Calculated properties

ZrNb5N6 [R32] by r²SCAN -> density of states within about 0.4 eV of the Fermi energy 0.280 states/eV per atom
alpha-NiS [P63/mmc], biaxially strained by +1.2% in the (0001) plane by LDA -> softest optical mode frequency at q = 0 (negative if unstable) 82.18 cm-1
ZrPtS2Se2, 2D slab by PBEsol (remark: doubtful) -> electron affinity χ 4.77 eV
Mg6CdZnSe8 [Cmmm], biaxially strained by +1% in the (100) plane by LDA -> a 7.595 Å, lattice parameter b 21.88 Å, lattice parameter c 3.847 Å, crystal density 4.962 g/cm³, ⟨dNN⟩ 2.688 Å, smallest first-neighbour distance of zinc 2.616 Å
ThRh2 [P63/mmc], external pressure of 4.5 GPa by r²SCAN -> relative change in volume ΔV/V0 -2.695 %
TaW5Mo2 [Pm], biaxially strained by -2% in the (010) plane by MACE-MPA-0 (machine-learned potential) -> strain energy 22.70 meV/atom, mean in-plane stress (negative in compression) -11.69 GPa
Cu2BiCl [R3m] by PBE -> calculated energy gap 0.00 eV
BaPbHfZrO6 [Pmmm], under uniaxial strain of +2% in the [010] direction by rSCAN (remark: doubtful) -> direction-averaged hole mass mh (harmonic mean) 1.540 m0
BaMoP2O8 [C2/m], +2% uniaxial strain along [001] by LDA -> maximum local spin moment 1.550 Bohr magnetons; vs experimental value: unstrained BaMoP2O8 (monoclinic yavapaiite-type, C2/m): ordered moment 1.42 μB (for Mo, 1.5 K, neutron powder diffraction)
half-Heusler HfNiSn [F-43m] by revPBE -> softest optical mode frequency at q = 0 (negative if unstable) 162.8 cm-1
PtIrSi2 [Pmn21], biaxially strained by -1% in the (001) plane by PBEsol -> longest Pt–X distance (X = first-shell neighbor) 2.991 Å, strain along the (001) plane normal 0.897 %
tetragonal AgI, biaxially strained by +3% in the (001) plane by r2SCAN+D3(BJ) (remark: without LO-TO splitting) -> highest optical phonon frequency at Γ 116 cm-1; vs experimental value: AgI (P63mc): highest zone-centre phonon 112 cm⁻¹ (nanostructure, Raman scattering)
NbWS2Se2 [P-6m2] by GFN1-xTB (tight binding) -> V/N 17.4 A^3/atom
HfSi2C3 [P3m1] by PET-OMAD-S (machine-learned potential) (remark: doubtful: it includes the strain energy of another functional's geometry) -> ΔHf 0.45 eV/atom
ZrNiGe half-Heusler by PBEsol -> direction-averaged hole mass mh (harmonic mean) 0.595 m0, Hill shear modulus 86.34 GPa, Young's modulus E in the Hill approximation 217.8 GPa, elastic modulus C11 268.9 GPa, elastic modulus C12 93.77 GPa
SnGe2Te3 [P3m1] by PET-MAD-S 1.6 (machine-learned potential) -> Hill shear modulus 20.49 GPa, Young's modulus E in the Hill approximation 48.97 GPa, elastic modulus C11 70.91 GPa, elastic modulus C12 13.09 GPa, elastic modulus C13 18.41 GPa, elastic modulus C33 25.43 GPa